Calculated properties

- Cd4Hg3S6Se in R3m: DFT (r2SCAN) formation energy per atom -0.5 eV/atom
- Mn2NiMoO6 in R3: optB88-vdW (remark: doubtful) formation energy per atom -1.8 eV/atom
- ScZnAlSn in Pmmm: OFR2 formation energy per atom -0.4 eV/atom
- Li2BaNb2O7 in I4/mmm: MACE-MPA-0 (machine-learned potential) formation energy per atom -2.7 eV/atom
- Cd2Hf3O8 in C2/m: SCAN+rVV10 (remark: doubtful: it includes the strain energy of another functional's geometry) formation energy per atom -3.0 eV/atom
- RbAgCdS2 in P2/c: DFT (LDA) (remark: doubtful: it includes the strain energy of another functional's geometry) formation energy per atom -0.7 eV/atom
- germanium(IV) sulfide (GeS2) in Pa-3: PET-OMat-S (machine-learned potential) (remark: doubtful: it includes the strain energy of another functional's geometry) formation energy per atom 0.1 eV/atom; vs experiment: GeS2 (P21/c): formation enthalpy -125 kJ/mol (at 298 K, by fluorine bomb calorimetry)
- Sr2GaSiN in P21/m: PET-OMat-S (machine-learned potential) formation energy per atom -0.6 eV/atom